Computed values

DFT (r2SCAN) gives U3O8 (P-31m) a cell volume per atom of 14 Å³ per atom. When it is measured, the volume is 15.12 Å³/atom (diffraction).
AM05 predicts that As2Au2BaCd (P-3m1, No. 164) has a density of states within about 0.2 eV of the Fermi energy of 0.185 states/eV per atom.
DFT (r2SCAN) gives Co3FeMnNi3 (Cccm, No. 66) (-2% isotropic strain within the (001) plane) an a-axis lattice constant of 6.753 Å, a lattice parameter b of 7.080 Å, a cell parameter along the c axis of 7.377 Å, a ρ_calc of 8.732 g/cm3, an avg. NN distance r_NN of 2.433 Å and a d_min(Fe–first shell) of 2.446 Å.
HSE06+D3 predicts that α-CO (uniaxial strain ε = -3.6% along [001]) has a ρ_calc of 1.057 g/cm3 and an avg. NN distance r_NN of 1.131 Å. Measurements on unstrained CO (solid, P213) find a density of 1.05 g/cm³ (corrected to 0 K).
DFT (PBEsol) gives Ag2LaO4 (I41/a, No. 88) (-0.75% isotropic strain within the (001) plane) a computed bandgap of 0.0 eV.
MS0 gives N2OTi2 (Cmc21, No. 36) a formation energy from the elements of -1.9 eV atom⁻¹.
hybrid DFT (HSE06) predicts that Mo2O6TiV (R3, No. 146) (uniaxial ε_[0001] = +2%, ε_⊥ = 0) (remark: doubtful) has a max. atomic spin moment m_s of 2.090 μB.
hybrid DFT (HSE06) gives V2IrRh (Cmmm) (+1.8% shear strain between [100] and [001]) a computed bandgap of 0.0 eV.
DFT (LDA) gives C2H3P5O2 (P212121) a formation energy from the elements of -0.2 eV atom⁻¹.
DFT (PBEsol) predicts that CuMn3 (Pmmn, No. 59) (remark: doubtful) has a cell volume per atom of 11 Å³ per atom.
r2SCAN-L gives CuGeHf (P63/mmc, No. 194) a formation energy from the elements of -0.4 eV atom⁻¹.
DFT (LDA) gives In3Ga4AlP8 (Pm) (+6.75% shear strain between [100] and [010]) a hole effective mass (harmonic mean over directions) of 0.186 m₀.